Computed values

Calculations on a 2D sheet of indium(II) selenide with r2SCAN+rVV10 yield an ionization potential (IP) of 5.7 eV. With PET-OMAD-S (machine-learned potential), we obtain for tetragonal SnPbS4 (I-4, #82) a min. optical phonon freq. at Γ (imag. as negative) of 49.39 1/cm. With DFT-r2SCAN, we obtain for monoclinic CaCoSn2O6 (C2/c, #15) a maximum spin magnetic moment on a single atom of 2.690 μ_B. Calculations on hexagonal In7Sn (P-6m2, #187) with DFT-PBEsol (remark: doubtful) yield a DOS within ~0.2 eV of EF of 0.549 states/eV per atom. Calculations on rhombohedral Ge2C3 (R3m, #160) (-3% (0001) biaxial strain, out-of-plane dimension fixed) with DFT-r2SCAN (remark: doubtful) yield a DOS within ~0.2 eV of EF of 0.141 states/eV per atom. Calculations on tetragonal RbKNb2O6 (P4/mmm, #123) with SevenNet-l3i5 (machine-learned potential) yield a formation enthalpy of -2.4 eV per atom. With DFT (LDA), we obtain for Bi4S3Te3 (P2/m) a formation enthalpy of -0.3 eV per atom. Calculations on trigonal LaScAl2O6 (P-3m1, #164) with DFT-PBEsol yield a cell volume per atom of 12 Å³/atom. With DFT (LDA), we obtain for triclinic Ga3Al3AsP5 (P1, #1) a directionally averaged hole effective mass (harmonic mean) of 0.244 m0. With PET-MAD-S 1.6 (machine-learned potential), we obtain for rhombohedral WTiCAl (R3m, #160) a Voigt–Reuss–Hill shear modulus of 92.97 GPa, an isotropic Young's modulus in the Voigt–Reuss–Hill (VRH) scheme of 231.6 GPa, an elastic stiffness constant C11 of 273.4 GPa, an elastic stiffness constant C12 of 48.35 GPa, an elastic stiffness constant C13 of 110.7 GPa and an elastic stiffness constant C33 of 293.1 GPa. Calculations on NbMo2 (Fmmm) with DFT-PBE (remark: without LO-TO splitting) yield a highest Γ-point phonon frequency of 231 1/cm. Calculations on trigonal BiAsPI (P3m1, #156) (under 0.5 GPa) with DFT-PBEsol yield a length of lattice vector a of 3.822 angstrom, a lattice constant c of 24.53 angstrom, a crystal density of 7.091 g/cm³, an average distance from each atom to its closest neighbor of 2.812 angstrom, a minimum first-shell distance around I of 3.148 angstrom and a longest I–neighbour distance in the first coordination sphere of 3.822 angstrom. Calculations on trigonal Mg2SSe (P3m1, #156) with DFT-PBEsol yield an average electron effective mass of 0.22 m0. With DFT-PBE, we obtain for a 2D sheet of chromic iodide (remark: doubtful: it includes the strain energy of another functional's geometry) a formation enthalpy of -0.6 eV per atom. Calculations on tetragonal LuCdAlC2 (P-4m2, #115) with DFT-PBEsol (remark: doubtful: it includes the strain energy of another functional's geometry) yield a formation enthalpy of 0.5 eV per atom. With DFT-PBEsol, we obtain for trigonal MgZn3S4 (P3m1, #156) (+1% biaxial strain parallel to (0001)) a min. optical phonon freq. at Γ (imag. as negative) of 51.02 1/cm. With PBE+D4, we obtain for Cd3HgS4 (Pm) a formation enthalpy of -0.6 eV per atom. With PBE+D3(BJ)-ATM, we obtain for ZrPtS4 (P2/m) (-1.6% biaxial strain in the (100) plane) a calculated Eg (direct) of 0.790 eV. As measured, unstrained Y2O3 (Ia-3) has a band gap of 5.6 eV (approximate). With rSCAN, we obtain for A-type Y2O3 (P-3m1) (+1% biaxial strain in the (0001) plane, other dimensions held) a calculated electronic band gap of 4.6 eV. Experiment gives VN (Fm-3m) a Debye temperature of 420 K (calorimetric). Experiment gives VN (Fm-3m) a Poisson's ratio of 0.256 (film, VRH average of measured elastic constants). Experiment gives VN (cubic, Fm-3m) a C44 of 138 GPa (epitaxial single-crystal film on MgO(001), 1.2 um thick, SAW velocity directional variation). With DFT-PBE, we obtain for rock-salt VN (Fm-3m) an elastic stiffness constant C44 of 123.9 GPa, a Poisson's ratio (Voigt–Reuss–Hill average) of 0.285, a longitudinal sound velocity vl (polycrystalline) of 9.238 km s⁻¹, a S-wave velocity of the polycrystalline material of 5.062 km s⁻¹ and a Debye temperature from elastic wave velocities of 815.5 K. Experiment gives Ru (P63/mmc) a volume of 13.57 Å³/atom (diffraction). Calculations on fcc elemental ruthenium with MS2 yield a cell volume per atom of 13 Å³/atom. Calculations on cubic AuAgPb2 (Fm-3m, #225) with DFT-PBE yield a cell volume per atom of 25 Å³/atom. Calculations on rhombohedral Bi2MnFeO6 (R3, #146) (+3% (0001) biaxial strain, out-of-plane dimension fixed) with DFT-PBEsol (remark: doubtful) yield a strain-induced change in total energy of 21.25 meV per atom. With DFT-PBE, we obtain for monoclinic MnFe7 (P2/m, #10) (+1% biaxial strain parallel to (001)) a length of lattice vector a of 2.476 angstrom, a b of 4.059 angstrom, a lattice constant c of 9.254 angstrom, a crystal density of 7.997 g/cm³, an average distance from each atom to its closest neighbor of 2.441 angstrom and a minimum first-shell distance around Fe of 2.425 angstrom. Calculations on a sheet of CdHgBr4 (+0.8% uniaxial strain in its plane, at right angles to a shortest lattice vector) with DFT-r2SCAN yield an EA of 4.8 eV. With DFT-PBEsol, we obtain for orthorhombic SnSiO4 (Cmmm, #65) (+1.5% biaxial strain parallel to (010)) an εs of 14. With rev-vdW-DF2, we obtain for CoAgTe4 (P2/m) (-0.75% biaxial strain in the (001) plane) a cell volume per atom of 25 Å³/atom. Experimentally, Co (cubic close-packed (fcc), nanocrystalline, Fm-3m) has an ordered moment of 1.8 μB (film, 21.6 nm, for Co, 300 K, SQUID magnetometry). With PW91, we obtain for beta-cobalt metal (uniaxially strained by -1.5% along [110]) a DOS within ~0.2 eV of EF of 1.124 states/eV per atom, an average vF of 3.785 10⁵ m/s, a spin polarization ratio near the Fermi energy of -73.45 % and a maximum spin magnetic moment on a single atom of 1.667 μ_B. With SCAN, we obtain for NiAs-type VS (P63/mmc) a DOS within ~0.2 eV of EF of 0.729 states/eV per atom and an average vF of 3.532 10⁵ m/s. Calculations on rhombohedral MgCu3Ni4O8 (R-3m, #166) with PBE+U yield a formation enthalpy of -1.3 eV per atom. With DFT-PBEsol, we obtain for tetragonal GaSc4N5 (I4/m, #87) a crystal density of 4.887 g/cm³, an average distance from each atom to its closest neighbor of 2.201 angstrom, a length of lattice vector a of 6.992 angstrom, a lattice constant c of 4.442 angstrom and a mean Ga-site bond distance (CN = 6) of 2.209 angstrom. Calculations on monoclinic niobium(IV) oxide (C2/m, #12) (+1.2% biaxial strain parallel to (100)) with DFT-PBEsol yield a DOS within ~0.4 eV of EF of 0.314 states/eV per atom, a strain-induced change in total energy of 2.347 meV per atom and an avg. in-plane stress (+ = tension) of 2.409 GPa.